compound	space group	functional	volume per atom [A^3/atom]	experimental value
TiOF2	P4/mmm	DFT-r2SCAN	14	-
ReCo2B4	Immm	DFT-r2SCAN	8	-
trigonal GeSb4Se4	P-3m1, trigonal	r2SCANh	29	-
orthorhombic La3Ni2Si3	Cmcm, orthorhombic	DFT-r2SCAN	21	-
LiSr4CuO4(CO3)2	I-42m	r2SCAN+rVV10	12	-
vaterite-type BErO3	C2/c, monoclinic	r2SCAN+rVV10	11	volume = 10.79 Å³/atom (293 K, diffraction)
AgMg3Se4	Pm-3m	r2SCAN+rVV10	20	-
CuTi2O2(PO4)2	P21/c	r2SCANh	12	-
HoGa	Cmcm	optB86b-vdW	23	-
trigonal InMg2N	P-3m1, trigonal	DFT-r2SCAN	16	-
rhombohedral ordered LiTa0.25Nb0.75O3	R3, rhombohedral	DFT-HSE06	11	-
orthorhombic Cu2SnTe3	Imm2, orthorhombic	DFT-r2SCAN	29	-